First-principles data

PW91 predicts that a (010)-oriented GeSeSnTe surface (No. 160) (thickness t = 4.2 Å) has a theoretical band-gap energy of 0.85 eV.
optB88-vdW gives the (11-20) surface of GaAl2P3 (P3m1) (7.7 Å film) a theoretical band-gap energy of 1.43 eV.
PBE0@PBE gives a (10-10)-oriented film of SeZn (slab thickness of about 10 Å) a theoretical band-gap energy of 3.35 eV.
GGA-PBEsol gives a (11-20)-oriented Al$_{3}$Ir surface (No. 166) (thickness t = 8.6 Å) a theoretical band-gap energy of 0.00 eV.
GGA-PBE predicts that a (11-20)-oriented H$_{2}$LaNiSn surface (No. 194) (thickness t = 6.7 Å) has a theoretical band-gap energy of 0.00 eV.
r²SCAN predicts that a (100)-oriented GeN$_{2}$OSi surface (No. 4) (thickness t = 9.6 Å) has a theoretical band-gap energy of 3.46 eV.
RPBE gives a (100)-oriented AlGa$_{4}$P$_{5}$ surface (No. 119) (thickness t = 5.8 Å) a theoretical band-gap energy of 0.55 eV.
HSE gives a (11-20)-oriented CdHgTe$_{2}$ surface (No. 160) (thickness t = 4.6 Å) a theoretical band-gap energy of 2.31 eV.
GGA-PBE gives Ca3LaSn2 (P-3m1) a theoretical band-gap energy of 0.00 eV.
HSE03 gives a (11-20)-oriented HgSeTeZn surface (No. 156) (thickness t = 12.9 Å) a theoretical band-gap energy of 1.26 eV.
GGA-PBEsol gives the (100) surface of Ir2Pd (I4/mmm) (6.9 Å film) a theoretical band-gap energy of 0.00 eV.
PBE+D3(BJ) gives Li$_{2}$Sn$_{5}$ (No. 127) a theoretical band-gap energy of 0.00 eV.
PBEsol+U gives Na$_{2}$O$_{4}$W (No. 227) a theoretical band-gap energy of 5.03 eV.
HSE03 gives orthorhombic CdMg₃SSeTe₂ (#25) a theoretical band-gap energy of 2.20 eV.
GGA-PBE gives FePtSb (No. 189) a theoretical band-gap energy of 0.00 eV.
Experiment gives Cs2SnBr2I4 (alloy, Fm-3m) an optical gap of 1.4 eV (film, UV-vis-NIR absorption edge). HSE06@PBE gives the (101) surface of Cs2SnBr2I4 (I4/mmm) (6.8 Å film) a theoretical band-gap energy of 1.60 eV.